Sn2CdHgSe4 (P2/m), on the lattice of Sn2CdHgS4
functional: BLYP
average DOS within approximately ±0.2 eV of the Fermi level: 0.191 states/eV per atom

GeBiSe3 (R-3)
functional: PET-OMAD-S+D3(BJ) (machine-learned potential)
frequency of the lowest Γ-point optical mode (negative values denote imaginary frequencies): 30.60 cm^-1

cubic Cs2TiI6
functional: DFT-PBEsol
calculated band gap Eg: 0.8 eV
experiment: optical gap 1.02 eV (powder, indirect optical onset)

La4PTe2S (P2/m)
functional: DFT (r2SCAN)
B0: 66 GPa

MgMnF6 (Fm-3m), parallel spin configuration
functional: hybrid DFT (HSE06)
calculated band gap Eg: 4.8 eV

LiFe2B2 (I4/mmm), same cell size and shape as MgFe2B2
functional: DFT-PBEsol
mean nearest-neighbour distance: 2.064 Å
average Li-site bond length (16 nearest neighbors): 2.638 Å

ZrRuFeSn (F-43m), on the lattice of ZrRuFeGe
functional: hybrid DFT (HSE06)
net magnetic moment μ: 0.0 Bohr magnetons per atom

NbRhCoCu (F-43m)
functional: DFT (LDA)
E_form: -0.2 eV atom⁻¹

NaAlSi (P4/nmm), +2% (001) biaxial strain
functional: DFT-PBEsol
strain along the (001) plane normal: -1.186 %

Nb2O5 (C2/m), sheared by +4.5% between the [001] and [010] axes
functional: hybrid DFT (HSE06)
calculated band gap Eg: 4.1 eV
experiment: unstrained Nb2O5 (amorphous): band gap 3.4 eV

rhombohedral KNbO3 (R3m), -4.5% biaxial strain in the (11-20) plane
functional: DFT (LDA)
V/N: 12 Å3/atom
experiment: unstrained KNbO3 (P4mm): volume 12.98 Å³/atom (diffraction)

Fe6CoPt2Mn (P4mm)
functional: DFT-PBEsol
average DOS within approximately ±0.2 eV of the Fermi level: 0.954 states/eV per atom
degree of spin polarisation around EF: -14.12 %
largest single-site spin moment (m_max): 2.916 μ_B

Mg5SeTe4 (I-4)
functional: DFT-PBEsol
frequency of the lowest Γ-point optical mode (negative values denote imaginary frequencies): 58.22 cm^-1
mean electronic dielectric constant ε∞: 5.474
static refractive index n(0) averaged over directions: 2.340
optical birefringence (extraordinary minus ordinary): -0.002

K2AuCuSe2 (C2/m)
functional: DFT (r2SCAN)
E_form: -0.8 eV atom⁻¹

Ti6ZnSn (P4/mmm), -0.75% biaxial strain in the (001) plane
functional: SOGGA
average DOS within approximately ±0.2 eV of the Fermi level: 1.051 states/eV per atom

Tl2MgCl2I2 (I4/mmm), at 1.5 GPa
functional: DFT-PBEsol
C33: 59.41 GPa
C44: 6.81 GPa
Poisson's ratio from the Hill-averaged bulk and shear moduli: 0.322
aggregate compressional wave velocity VP: 2.892 km/s
transverse elastic wave velocity in the polycrystal: 1.481 km/s
Debye temperature (elastic): 161.0 K

ZnCuAl4O8 (F-43m), at 2 GPa
functional: DFT (r2SCAN)
net magnetic moment μ: 0.1 Bohr magnetons per atom

TaTiMn4B2 (Amm2), under uniaxial strain of +2.4% in the [100] direction, other dimensions fixed
functional: DFT-PBEsol
net magnetic moment μ: 0.1 Bohr magnetons per atom

Sr2InBi5 (I4/mmm), started as Fmmm
functional: hybrid DFT (HSE06)
E_form: -0.5 eV atom⁻¹

MgTl2CdF6 (P4/mmm), at 12 GPa
functional: GLLB-SC
hole eff. mass (directional harmonic avg.): 0.859 m_0

Zr4HfSiN2 (P-6m2), -1.2% biaxial strain in the (0001) plane
functional: HSE12s
average DOS within approximately ±0.2 eV of the Fermi level: 0.509 states/eV per atom

In6AlAs2P5 (Cm)
functional: SevenNet-0 (machine-learned potential)
frequency of the lowest Γ-point optical mode (negative values denote imaginary frequencies): 50.07 cm^-1

MgMnSe2 (P4/mmm), at 2.5 GPa
functional: PBEsol+DMFT
remark: not the ground state
largest paramagnetic-state d-shell local moment at long times: 4.440 μ_B
maximum instantaneous local moment of a d shell: 4.488 μ_B

Ta4ReWMnCr (Pmm2)
functional: PET-OMat-S (machine-learned potential)
V/N: 16 Å3/atom